Task: estimate the HSE06+D3 result for alpha-Tb2S3.
Answer: atomic volume 20.7 Å^3/atom

Task: estimate the HSE result for ZnCu2GeTe2S2 (C2).
Answer: atomic volume 22.8 Å^3/atom

Task: estimate the r²SCAN result for ScBi12O20 (I23).
Answer: atomic volume 15.9 Å^3/atom

Task: estimate the GGA-PBEsol result for C15 V2Hf (Fd-3m).
Answer: atomic volume 15.7 Å^3/atom
Measurements on it find a volume of 16.54 Å³/atom (diffraction).

Q: What does r²SCAN give for RhCuGa2 (Fm-3m)?
A: The atomic volume is 13.4 Å^3/atom.

Task: estimate the rev-vdW-DF2 result for Sr4Te3 (R-3m).
Answer: atomic volume 40.3 Å^3/atom

Q: What does r²SCAN give for Cr5Si (Cmmm)?
A: The atomic volume is 12.3 Å^3/atom.

Task: estimate the r²SCAN result for V12AuGa3 (Pmmm).
Answer: atomic volume 14.0 Å^3/atom

Task: estimate the r2SCAN+rVV10 result for ordered Ga0.75Al0.25P (I-42m).
Answer: atomic volume 20.2 Å^3/atom

Task: estimate the r²SCAN result for PbTi2O6 (P-31m).
Answer: atomic volume 11.4 Å^3/atom

Task: estimate the r²SCAN result for SnInSc (Cmcm).
Answer: atomic volume 23.9 Å^3/atom

Q: What does r2SCAN+rVV10 give for Zn3Fe2 (I4/mmm)?
A: The atomic volume is 12.7 Å^3/atom.